Computed values

formula  symmetry  system  theory  volume [Å³ per atom]  measured
Mg4SnSiO8  I-4  -  r²SCAN+D3(BJ)-ATM  12.4  -
Ba2RuRhPb2  P-4m2  -  BEEF-vdW  31.0  -
CaZnSi3  I4mm  -  N12  17.3  -
VP  Pnma  -  HSE06  12.9  VP (P63/mmc): volume 13.62 Å³/atom (diffraction)
LuZr3  P-6m2  -  LDA  22.5  -
theta-Al2O3  C2/m  uniaxially strained by -0.5% along [010]  MS-B86bl  9.6  unstrained Al2O3 (C2/m): volume 9.37 Å³/atom (diffraction)
InN  F-43m  +1.2% biaxial strain in the (001) plane  r2SCAN  15.8  unstrained InN (P63mc): volume 15.39 Å³/atom (diffraction)
H3S2  P1  at 1.5 gigapascals  PBEsol+D3(BJ)  11.5  -